First-principles data

crystal; symmetry; case; expt.; functional; remark; result
Nb₂TiVS₈; Cm; -; -; HSE; -; net magnetic moment μ 0.2 μ_B/atom
Fe2P-type palladium silicide; -; -; -; GGA-PBEsol; -; N(E) within ~0.2 eV of E_F 0.204 states/eV per atom
TaWC₂; P4/mmm; -0.75% (001) biaxial strain; -; GGA-PBE; -; "N(E) within ~0.2 eV of E_F 0.393 states/eV per atom; ⟨v_F⟩ 8.397 10⁵ m/s"
ordered Ge₀.₇₅Si₁.₂₅C; Pm; -0.8% (100) biaxial strain; -; r²SCAN; -; "N(E) within ~0.4 eV of E_F 0.163 states/eV per atom; average in-plane stress (tensile positive) -1.796 GPa"
Na₂AgAl₃O₆; C2/c; -; -; AM05; -; average electron effective mass 0.41 m0
BST50; Fm3̄m; +0.75% (001) biaxial strain; -; GGA-PBE; -; "ΔE vs. the undeformed cell 1.282 meV per atom; average in-plane stress (tensile positive) 2.375 GPa"
Cd3HgS4; P3m1; +1% uniaxial strain along [11-20]; -; GGA-PBEsol; -; cell volume per atom 25 A^3/atom
ordered Ga₀.₆Al₀.₄P; R3m; -; -; GFN1-xTB (tight binding); -; cell volume per atom 22 A^3/atom
SnSi₄C₃Ge₂; I4̄m2; -; -; GFN1-xTB (tight binding); -; cell volume per atom 16 A^3/atom
MgTa2O6; P42/mnm; -; -; SevenNet-l3i5 (machine-learned potential); -; enthalpy of formation -2.9 eV atom⁻¹
VS2; -; sheet; -; DFT-LDA; doubtful; average two-dimensional elastic modulus E_2D 100.7 N/m
Ti2HfCN2; Imm2; +0.5% uniaxial strain along [100]; -; GGA-PBEsol; -; "N(E) within ~0.2 eV of E_F 0.362 states/eV per atom; ΔE vs. the undeformed cell 0.341 meV per atom; uniaxial stress (tension positive) 2.259 GPa"
W4S7Te; P3m1; -; -; HSE06@PBE; doubtful: the step to a band edge, which was taken from another method's bands, may not hold here; calculated energy band gap 0.9 eV
ZrTi₃Si₃Ge; Pm; ε_biax = +2.4% in the (001) plane, all other strains zero; -; r²SCAN+rVV10; -; N(E) within ~0.2 eV of E_F 0.291 states/eV per atom
cesium lithium sulfate; P6₃; -; -; r²SCAN; doubtful: it includes the strain energy of another functional's geometry; enthalpy of formation -2.1 eV atom⁻¹
ordered Sn₀.₂Ge₀.₄Si₀.₄; R3m; ε_biax = -3.6% in the (0001) plane, all other strains zero; -; WC; -; N(E) within ~0.2 eV of E_F 0.213 states/eV per atom
Hf₄Zr₃N₇; R3̄m; +1% uniaxial deformation along [0001], cell otherwise fixed; -; GGA-PBEsol; -; "avg. NN distance r_NN 2.249 Å; minimum first-shell coordination distance d_min of Hf 2.227 Å; longest Hf–neighbour distance in the first coordination sphere 2.267 Å"
In4GaSc3N8; P3m1; -; -; HSEsol; -; calculated E_g^dir 1.772 eV
BaCuTeF; P4/nmm; -; -; DFT-LDA; -; enthalpy of formation -2.0 eV atom⁻¹
HfSeTe; -; sheet; -; GGA-PBEsol; -; frequency of the lowest Γ-point optical mode (negative values denote imaginary frequencies) 91.96 cm-1
TaAl₁₂; Im3̄; -; -; MACE-MPA-0 (machine-learned potential); -; bulk modulus 89 GPa
α-silver orthovanadate; -; -1.5% (001) biaxial strain; unstrained Ag3VO4 (C2/c): volume 14.58 Å³/atom (100 K, diffraction); PET-OMAD-S+D3(BJ) (machine-learned potential); -; cell volume per atom 13 A^3/atom
MnNi3Al2; P4/mmm; -2.25% uniaxial strain along [100], other dimensions held; -; DFT-LDA; -; net magnetic moment μ 0.7 μ_B/atom
Li₃Au; Fm3̄m; -; volume 15.64 Å³/atom (diffraction); DFT-LDA; -; cell volume per atom 14 A^3/atom
WMoP₂I₂; Pmc2₁; at 4 GPa; -; r²SCAN+D3(BJ); -; "longest W–neighbour distance in the first coordination sphere 2.952 Å; volume change -7.763 %"
ordered Zr₀.₂₅Hf₀.₇₅O₂; C222; -; -; GGA-PBEsol; -; cell volume per atom 14 A^3/atom
Co₂Ni₂SiGe; P6̄m2; -; -; PET-OMat-S (machine-learned potential); -; bulk modulus 201 GPa
Ti3CN2; P-3m1; -; -; GGA-PBE; -; enthalpy of formation -1.5 eV atom⁻¹
hexagonal Na3Sb; P63/mmc; on the lattice of Na3Bi; -; PET-OMat-S (machine-learned potential); -; frequency of the lowest Γ-point optical mode (negative values denote imaginary frequencies) 39.57 cm-1
anti-rutile dititanium nitride; -; +3% uniaxial deformation along [100], cell otherwise fixed; -; GFN1-xTB (tight binding); without LO-TO splitting; highest Γ-point phonon frequency 319 cm-1
ordered Mo₀.₅W₀.₅Te₂; C2/m; -1% strain applied along the [010] axis; -; optB88-vdW; -; calculated energy band gap 0.8 eV
c-boron nitride; -; -; shear modulus 399 GPa (zincblende, single crystal, Brillouin scattering), Young's modulus 850 GPa (cubic, polycrystal, bulk, 100 nm indent depth, nanoindentation), C11 820 GPa (cubic (c-BN)), C12 190 GPa (cubic, 298 K), C44 480 GPa, Poisson's ratio 0.12 (cubic, polycrystal, 298 K); PET-OMat-S+D3(BJ) (machine-learned potential); -; "isotropic shear modulus μ (Hill approximation) 364.7 GPa; polycrystalline Young's modulus (Hill) 828.0 GPa; C11 760.7 GPa; C12 187.1 GPa; C44 428.3 GPa; ν (Hill average) 0.135"